DFT results

Crystal & Space group & System & observed & Method & Remark & Result \\
\hline
In6AlSb7 & R3m & +2% uniaxial strain along [0001], other dimensions held & - & r2SCAN meta-GGA & doubtful: the gap is so narrow that the bands may be crossed or inverted & calculated smallest direct gap 0.047 eV \\
AlFe$_5$Ti$_6$ & Immm & at 8 GPa & - & r2SCAN meta-GGA & - & volume 12.7 Å³/atom \\
AlCoRu & Cmcm & - & - & DFT (PBEsol) & - & volume 12.5 Å³/atom \\
tetragonal O$_3$PbTi & - & +2.25% shear strain between [110] and [001] & - & TASK & - & hole mass (harmonic mean over directions) 0.628 m_e \\
MgTe & P42/mnm & -1% uniaxial strain along [100] & unstrained MgTe (P63mc): volume 33.00 Å³/atom (diffraction) & r2SCAN meta-GGA & - & volume 35.1 Å³/atom \\
CS$_2$ & Pnma & - & - & HSE06+D3 & - & calculated band gap 4.16 eV \\
Ga$_5$Ir$_2$ & C2/c & - & - & r2SCAN meta-GGA & - & bulk modulus 123 GPa \\
HfTaZr & Imma & - & - & DFT (PBEsol) & - & density 12.05 g/cm³; mean distance to the nearest neighbour 2.894 Å; lattice constant a 5.329 Å; lattice constant b 5.732 Å; lattice constant c 8.132 Å; shortest distance from Ta to another atom 2.665 Å \\
Co$_4$Ru$_3$Sn$_2$ & P$\bar{3}$m1 & - & - & OFR2 & not the ground state; doubtful: it includes the strain energy of another functional's geometry & formation energy 0.26 eV/atom \\
Mg2Ag3Cd3 & P-6m2 & +0.8% uniaxial strain along [1-100] & - & r2SCAN meta-GGA & - & density of states within about 0.2 eV of the Fermi level 0.298 states/eV per atom; energy relative to the unstrained cell 0.239 meV/atom; uniaxial stress, positive in tension 0.664 GPa \\
TlPbBr3 & I4/mcm & - & - & LAK & doubtful: it includes the strain energy of another functional's geometry & formation energy -1.24 eV/atom \\
Ba$_2$MnO$_6$Te & Fm$\bar{3}$m & - & volume 13.91 Å³/atom (diffraction) & PET-OMat-S (machine-learned potential) & - & volume 14.5 Å³/atom \\
CrKLiO$_4$ & I$\bar{4}$ & - & - & r2SCAN+rVV10 & - & mean electron effective mass 4.27 m_e \\
rhombohedral InSe & - & +1.2% biaxial strain in the (10-10) plane & unstrained InSe (rhombohedral, R3m): a = 4 Å (X-ray diffraction), density 5.53 g/cm³ & HSE06+D3 & - & lattice constant a 4.026 Å; lattice constant c 26.00 Å; density 5.246 g/cm³; mean distance to the nearest neighbour 2.640 Å; shortest distance from Se to its first shell of neighbours 2.639 Å; longest distance from Se to its first shell of neighbours 2.647 Å \\
Ge$_2$NbSi$_2$W & C2/m & at 5 GPa & - & r2SCAN meta-GGA & - & volume 14.4 Å³/atom \\
wurtzite InP & - & -2.4% biaxial strain in the (10-10) plane, other dimensions held & - & GFN1-xTB (tight binding) & - & energy relative to the unstrained cell 16.27 meV/atom; mean in-plane stress, positive in tension -4.281 GPa \\
ordered Si$_{0.4}$Ge$_{0.6}$ & R3m & - & - & HSE06 hybrid DFT & - & lattice constant a 3.941 Å; lattice constant c 48.21 Å; density 4.211 g/cm³; mean distance to the nearest neighbour 2.397 Å; shortest distance from Ge to its first shell of neighbours 2.402 Å; longest distance from Ge to its first shell of neighbours 2.459 Å \\
CdMgSe$_3$Zn & P6$_3$mc & at 6 GPa & - & SCAN0 & - & calculated smallest direct gap 3.291 eV; median energy of the optical transitions 7.949 eV \\
Ag$_2$CuSn & P3m1 & - & - & DFT (PBEsol) & - & volume 17.5 Å³/atom \\
Al$_4$AsGa$_2$P$_5$ & Cm & - & - & DFT (PBEsol) & - & formation energy -0.49 eV/atom \\
dry ice (CO$_2$) & - & - & - & evGW0@PBEsol & - & calculated band gap 11.21 eV \\
As$_2$Ba$_2$Ca & Cmc2$_1$ & - & - & r2SCAN meta-GGA & - & volume 36.1 Å³/atom \\
GeNb$_2$Si$_2$TaTi$_3$ & Ima2 & - & - & revTPSS & doubtful: it includes the strain energy of another functional's geometry & energy relative to the Amm2 order -0.193 meV/atom \\
ordered CdS$_{0.6}$Te$_{0.4}$ & Imm2 & -0.75% biaxial strain in the (010) plane & - & PET-OMat-S (machine-learned potential) & - & energy relative to the unstrained cell 0.780 meV/atom; mean in-plane stress, positive in tension -0.551 GPa \\
AsCaO$_6$Sb & P$\bar{3}$1m & - & - & MACE-MPA-0 (machine-learned potential) & - & elastic constant C44 42.67 GPa; Poisson's ratio (Hill average) 0.279; longitudinal speed of sound in a polycrystal 6.222 km/s; transverse speed of sound in a polycrystal 3.443 km/s; elastic Debye temperature 485.6 K \\
V2FeIr3 & Cmmm & - & - & r2SCAN meta-GGA & doubtful & net magnetic moment 0.12 μB/atom \\
perovskite O$_3$ScY & - & +0.5% uniaxial strain along [100] & O3ScY (amorphous): band gap 6.0 eV (film) & HSE06 hybrid DFT & - & calculated band gap 6.28 eV \\
ordered PbCd$_{0.5}$Zn$_{0.5}$Se$_2$ & Pm & - & - & SCAN+rVV10 & - & calculated band gap 1.29 eV \\
Al5PAs3Sb & C2 & C2 order with 50% unlike pairs & - & HSE06 hybrid DFT & - & calculated band gap 1.87 eV \\
Mg4InSe5 & I4/mmm & - & - & PET-OMAD-S (machine-learned potential) & - & elastic constant C44 30.95 GPa; Poisson's ratio (Hill average) 0.248; longitudinal speed of sound in a polycrystal 4.752 km/s; transverse speed of sound in a polycrystal 2.752 km/s; elastic Debye temperature 328.6 K \\
ordered Ge$_{1.25}$Si$_{1.75}$C & Pm & at 5 GPa & - & DFT (PBEsol) & - & density of states within about 0.4 eV of the Fermi level 0.117 states/eV per atom \\
Ag$_2$Hg$_2$S$_4$Ti & I$\bar{4}$2m & - & - & PET-OMat-S (machine-learned potential) & without LO-TO splitting & highest zone-center phonon frequency 363 cm-1 \\